Calculated properties

- GaAlO$_{3}$ (space group Cm): SevenNet-l3i5 (machine-learned potential) atomic volume 10.3 Å³ per atom
- cubic perovskite barium metatitanate: BLYP atomic volume 13.5 Å³ per atom [measured: volume 12.87 Å³/atom (diffraction)]
- diiron silicide (space group Fmmm): DFT-PBEsol atomic volume 10.4 Å³ per atom
- BaSr$_{2}$Zr$_{2}$SnO$_{9}$ (space group Cmmm): DFT-r2SCAN atomic volume 14.2 Å³ per atom
- NiCu$_{2}$ (space group Fm-3m): PET-OMat-S (machine-learned potential) atomic volume 13.6 Å³ per atom
- SnSiGe2 (space group P3m1): DFT (LDA) atomic volume 23.7 Å³ per atom
- CuNiCo$_{4}$S$_{8}$ (space group F-43m): DFT (LDA) atomic volume 13.9 Å³ per atom
- Mg$_{2}$ZnAl$_{2}$Si$_{3}$N$_{8}$ (space group Pm): DFT (LDA) atomic volume 10.3 Å³ per atom
- C54 titanium digermanide (space group Fddd): MACE-MPA-0 (machine-learned potential) atomic volume 16.0 Å³ per atom [measured: volume 15.97 Å³/atom (diffraction)]
- ordered In$_{0.5}$Al$_{0.5}$As (space group P3m1): DFT (LDA) atomic volume 24.9 Å³ per atom
- ScAlN2 (space group R-3m): DFT-PBEsol atomic volume 9.8 Å³ per atom
- TiGe$_{2}$O$_{6}$ (space group C2): DFT (LDA) atomic volume 14.0 Å³ per atom
- Hf$_{4}$S$_{4}$TeSe$_{3}$ (space group Cm): PBE+D3(BJ) atomic volume 23.9 Å³ per atom
- zinc blende Si$_{0.5}$Ge$_{0.5}$: DFT-PBEsol atomic volume 21.5 Å³ per atom
- ordered TiSe$_{0.5}$S$_{0.5}$ (space group P-6m2): PET-OMat-S (machine-learned potential) atomic volume 16.0 Å³ per atom
- BaTa2O6 (space group Pbam): SevenNet-l3i5 (machine-learned potential) atomic volume 14.3 Å³ per atom